{"formula": "W2GeSi3", "sg": "Imma", "case": "at 6 GPa", "xc": "PET-OMat-S (machine-learned potential)", "volume [Å³/atom]": 13.7}
{"formula": "InGa2AlAs4", "sg": "No. 115", "case": "-2.4% uniaxial strain parallel to [100]", "xc": "GFN1-xTB (tight binding)", "volume [Å³/atom]": 23.6}
{"formula": "ordered Si0.5Ge0.5", "sg": "No. 51", "case": "at p = 3 GPa", "xc": "SCAN", "volume [Å³/atom]": 20.6}
{"formula": "Al2O3", "sg": "No. 160", "case": "-0.75% uniaxial strain parallel to [11-20]", "xc": "rigid-ion Morse (force field)", "volume [Å³/atom]": 8.8, "experimental value": "unstrained Al2O3 (R-3c): volume = 8.49 Å³/atom (298 K, diffraction)"}
{"formula": "ordered In0.4Ga0.6P", "sg": "No. 160", "case": "at p = 2 GPa", "xc": "DFT-PBEsol", "volume [Å³/atom]": 21.6}
{"formula": "FeNi3B2", "sg": "No. 42", "case": "+1% uniaxial strain parallel to [010]", "xc": "PET-OMat-S (machine-learned potential)", "remark": "not the ground state", "volume [Å³/atom]": 8.8}
{"formula": "Co3PtSi4", "sg": "No. 146", "xc": "GFN1-xTB (tight binding)", "volume [Å³/atom]": 12.6}
{"formula": "In2Ga2AlN5", "sg": "No. 44", "xc": "GFN1-xTB (tight binding)", "volume [Å³/atom]": 14.4}
{"formula": "HfSn5N8", "sg": "No. 82", "xc": "DFT-r2SCAN", "volume [Å³/atom]": 15.1}
{"formula": "Cu2GaAlO4", "sg": "No. 164", "case": "biaxially strained by +1% in the (0001) plane", "xc": "DFT-PBE", "volume [Å³/atom]": 11.0}
{"formula": "HfO2", "sg": "P-3m1", "xc": "PET-OMat-S+D3(BJ) (machine-learned potential)", "volume [Å³/atom]": 13.7, "experimental value": "HfO2 (P21/c): volume = 11.53 Å³/atom (diffraction)"}
{"formula": "CoCu2Al", "sg": "No. 160", "xc": "MACE-MPA-0 (machine-learned potential)", "volume [Å³/atom]": 12.2}
{"formula": "MgO", "sg": "No. 136", "xc": "PET-OMat-S (machine-learned potential)", "volume [Å³/atom]": 12.8, "experimental value": "MgO (Fm-3m): volume = 9.44 Å³/atom (diffraction)"}
{"formula": "ScAlN2", "sg": "P3m1", "xc": "LAK", "volume [Å³/atom]": 12.6}
{"formula": "MnCo2O4", "sg": "No. 141", "xc": "DFT (LDA)", "volume [Å³/atom]": 9.1}
{"formula": "rock-salt AgCl", "sg": "Fm-3m", "xc": "DFT-PBEsol", "volume [Å³/atom]": 20.2, "experimental value": "volume = 21.33 Å³/atom (diffraction)"}
{"formula": "BaCaTi2O6", "sg": "No. 123", "case": "+1.6% uniaxial strain parallel to [110]", "xc": "rigid-ion Morse (force field)", "volume [Å³/atom]": 12.2}
{"formula": "HgMgC2O6", "sg": "No. 148", "xc": "DFT-PBE", "volume [Å³/atom]": 11.1}
{"formula": "Y2Bi2Se3Te3", "sg": "No. 8", "xc": "r2SCAN+D3(BJ)", "volume [Å³/atom]": 31.4}
{"formula": "AlSn", "sg": "No. 166", "xc": "PBE+D3(BJ)", "volume [Å³/atom]": 22.0}
{"formula": "MnCoF4", "sg": "No. 35", "case": "-0.8% uniaxial strain parallel to [010]", "xc": "DFT-PBE", "volume [Å³/atom]": 12.7}
{"formula": "TaSbO5", "sg": "I4mm", "xc": "MACE-MPA-0 (machine-learned potential)", "volume [Å³/atom]": 19.0}
{"formula": "ordered Ga0.25Sc0.75N", "sg": "No. 25", "case": "at p = 4 GPa", "xc": "SevenNet-l3i5 (machine-learned potential)", "volume [Å³/atom]": 12.7}
{"formula": "InNi2BiSb2", "sg": "No. 160", "xc": "PET-OMat-S (machine-learned potential)", "volume [Å³/atom]": 22.1}